Within PBEsol, Y2O2(O2) in C2/m is found to have an energy of formation of -3.1 eV/atom.
InVO4-V was studied in r2SCAN, where its energy of formation equals -2.2 eV/atom.
Within r2SCAN, Fe6AlGe in P4/mmm is found to have an energy of formation of -0.1 eV/atom.
Within HSE06, FeO in C2/m is found to have an energy of formation of -1.5 eV/atom. In experiments on FeO (Fm-3m), the formation enthalpy is -272 kJ/mol.
SiSe in #36 was studied in r2SCAN+rVV10, where its energy of formation equals -0.3 eV/atom.
hcp Zr (spin polarisation off) was studied in r2SCAN, where its energy of formation equals 0.0 eV/atom.
Within r2SCAN, Rh6Ga5 in Immm is found to have an energy of formation of -0.7 eV/atom.
Ba2SiS4 in #62 was studied in r2SCAN, where its energy of formation equals -1.9 eV/atom.
Within r2SCAN, hR24-WB3 in R-3m is found to have an energy of formation of -0.3 eV/atom.
Within r2SCAN+U, Ba2CoO4 in #14 is found to have an energy of formation of -2.3 eV/atom.
hydrophilite (CaCl2) was studied in r2SCAN, where its energy of formation equals -2.7 eV/atom. Measurements on it find a formation enthalpy of -795.1 kJ/mol (298 K, Kubaschewski thermochemical tables).
MgSiAsP in #24 was studied in r2SCAN, where its energy of formation equals -0.5 eV/atom.
Within r2SCAN, Ag3PSe4 in #31 is found to have an energy of formation of -0.2 eV/atom.
Within r2SCAN, K2In7 in #164 is found to have an energy of formation of -0.2 eV/atom.
Within r2SCAN+U, BiMgVO5 in P21/c is found to have an energy of formation of -2.3 eV/atom.
Ti6Ga2C in Fm-3m was studied in r2SCAN, where its energy of formation equals -0.5 eV/atom.
Ce8Gd2O19 in #115 was studied in r2SCAN+U, where its energy of formation equals -3.7 eV/atom.
YFeSi3 in #107 was studied in r2SCAN, where its energy of formation equals -0.5 eV/atom.
Y12Al3O5 in #230 was studied in r2SCAN, where its energy of formation equals -1.6 eV/atom.
Within r2SCAN, Na5GaF8 in #65 is found to have an energy of formation of -3.0 eV/atom.
Within r2SCAN, FeAl2O4 spinel is found to have an energy of formation of -2.7 eV/atom. In experiments on it, the formation enthalpy is -1975 kJ/mol (cubic).
Within r2SCAN, ThAl3 in #194 is found to have an energy of formation of -0.4 eV/atom. When ThAl3 (P63/mmc) is measured, the formation enthalpy is -26.7 kcal/mol (298 K).
Within r2SCAN, ordered ScSe0.25S0.75 in #65 is found to have an energy of formation of -2.0 eV/atom.
CaPbF6 in #225 was studied in r2SCAN, where its energy of formation equals -2.9 eV/atom.